Computed values

## Li3AuH (Pm-3m)
r2SCAN results
E_hull (compound itself excluded from the hull): 56 meV/atom
electronic DOS g(EF): 0.25 per eV per atom

## LiGaSe2 (Pna21)
DD-RSH-CAM with spin-orbit coupling results
calculated band gap: 3.82 eV
measured: band gap 3.34 eV (single crystal, 298 K)

## tetragonal KH₄ClF₄ (I-42m, #121)
r2SCAN+rVV10 results
mass per unit volume: 1.58 g/cm^3
E_hull (compound itself excluded from the hull): 49 meV/atom
cohesive energy Ec: 3.28 eV per atom

## tetragonal Ti₂CN (I4₁/amd, #141)
r2SCAN results
lowest plasma frequency ωp along any direction: 4.32 eV
ħω_p (largest principal component): 6.04 eV
rms Fermi velocity: 6.11 10⁵ m/s
resistivity scaling figure of merit ρ0 × λ: 10.2 10⁻¹⁶ Ω m²
ρ × λ (best axis): 8.9 10⁻¹⁶ Ω m²
worst-axis ρλ product: 14.9 10⁻¹⁶ Ω m²

## tetragonal YMoGe (P4/nmm, #129)
r2SCAN results
heat of formation: -0.55 eV per atom

## LaNbN2S (P4mm), gap: HSE06, wavelength: 589, thickness: 500
PBE with independent particles and HSE06's gap, where absorption reaches 1 per μm results
photon energy at α = 1 × 10⁴ cm⁻¹: 1.65 eV

## monoclinic KBSe₂ (C2/c, #15)
r2SCAN+rVV10 results
mass per unit volume: 3.51 g/cm^3
E_hull (compound itself excluded from the hull): 42 meV/atom
cohesive energy Ec: 3.87 eV per atom

## monoclinic PdZrCl₈ (P2, #3)
HSE06+D3 results
calculated band gap: 2.39 eV

## LiNiIrH7 (R3m)
PBEsol results
magnetic moment per atom: 0.00 μ_B/atom

## Ti6C (R-3m)
r2SCAN results
magnetic moment per atom: 0.00 μ_B/atom

## cubic Sc₃AlBr₃ (Pm-3m, #221)
PBEsol results
heat of formation: -1.04 eV per atom

## InVO4 (I41/amd)
r2SCAN results
average volume per atom: 12.2 Å³/atom
measured: InVO4 (Cmcm): volume 13.53 Å³/atom (diffraction)

## hexagonal ZrNbRh₆ (P6₃/mmc, #194)
r2SCAN results
heat of formation: -0.65 eV per atom

## CsSbO(OH)4 (P-1)
HSE06 results
ion-clamped dielectric constant: 2.51
min ω_opt(Γ): 47 cm⁻¹
wavenumber of the highest vibrational mode at the Brillouin zone center with TO–LO splitting: 3729 cm⁻¹

## KZnAs (P-6m2)
r2SCAN results
mass per unit volume: 3.77 g/cm^3
E_hull (compound itself excluded from the hull): 9 meV/atom
cohesive energy Ec: 2.33 eV per atom

## orthorhombic Y₃Ni₃Ga (Cmcm, #63)
r2SCAN+rVV10 results
charge-current spin polarization Pj (majority spin positive): 0.0 %
rms Fermi velocity: 2.93 10⁵ m/s
lowest plasma frequency ωp along any direction: 2.34 eV
resistivity scaling figure of merit ρ0 × λ: 19.0 10⁻¹⁶ Ω m²
ρ × λ (best axis): 13.3 10⁻¹⁶ Ω m²
worst-axis ρλ product: 24.5 10⁻¹⁶ Ω m²

## orthorhombic Pt₆HgIn₅ (Imm2, #44)
r2SCAN+rVV10 results
mass per unit volume: 13.26 g/cm^3
E_hull (compound itself excluded from the hull): 30 meV/atom
cohesive energy Ec: 4.74 eV per atom
electronic DOS g(EF): 0.28 per eV per atom

## ReTc5Sn2As12 (Cmc21)
r2SCAN+rVV10 results
mass per unit volume: 8.78 g/cm^3
E_hull (compound itself excluded from the hull): 6 meV/atom
cohesive energy Ec: 4.50 eV per atom

## orthorhombic Ba₂InSbSe₅ (Cmc2₁, #36)
r2SCAN results
ε∞ (r2SCAN): 7.65

## rhombohedral Zr₃GeO₇ (R3m, #160)
r2SCAN, of the electrons alone, at long wavelengths results
RI: 2.369
optical birefringence: 0.008

## CsBi5S8 (C2/m)
HSE06 results
calculated smallest direct gap: 1.69 eV
calculated Eg^SOC: 1.10 eV

## monoclinic K₃WO₃(PO₄) (C2/m, #12)
HSE06 results
calculated smallest direct gap: 5.85 eV

## tetragonal Li₂HgCl₄ (I-42m, #121)
r2SCAN+rVV10 results
average volume per atom: 23.6 Å³/atom

## Sc2Cr4InGa (R-3m)
r2SCAN+rVV10 results
average volume per atom: 17.1 Å³/atom

## tetragonal ZnBeSe₂ (I-42d, #122)
HSE06 results
calculated smallest direct gap: 3.57 eV
mass per unit volume: 4.83 g/cm^3
E_hull (compound itself excluded from the hull): 13 meV/atom

## hexagonal La₂ThBe₃Si₃ (P6₃/mcm, #193)
PBEsol results
magnetic moment per atom: 0.00 μ_B/atom

## rhombohedral TiMoC₂ (R-3m, #166)
r2SCAN results
spectral bandwidth of optical hyperbolicity: 0.00 eV
C* value in CIELAB colour space: 8
lightness L*: 71
a*: 6
colour coordinate b*: -5
plasma energy (minimum over polarisation directions): 4.26 eV

## tetragonal TiNb₂B₂ (P4/mbm, #127)
linear response in PBEsol results
EPC constant λ: 0.39

## Ag2PtBr6 (P-3)
r2SCAN+rVV10 results
main component Vzz of the bromine EFG tensor: 51.63 10²¹ V/m²
asymmetry parameter of the electric field gradient at the bromine site: 0.23
ν_NQR(⁷⁹Br): 194.3 MHz
⁷⁹Br NQCC: 385.4 MHz

## Ca2MgAsI3 (P3m1)
HSE06+D3 results
average volume per atom: 32.4 Å³/atom

## tetragonal SrRh₂Si₂ (I4/mmm, #139)
phonons alone in r2SCAN, at 300 K results
electron MFP at room temperature from r²SCAN: 13.1 nm

## orthorhombic Zn₃F₇ (Pmmm, #47), wavelength: 633, thickness: 10
PBEsol results
plasma energy (minimum over polarisation directions): 0.32 eV